We ran MS2 on antifluorite Mg2Ge (Fm-3m) and found that its bulk modulus is 56 GPa. When it is measured, the bulk modulus is 54.6 GPa (single crystal, from measured single-crystal elastic constants).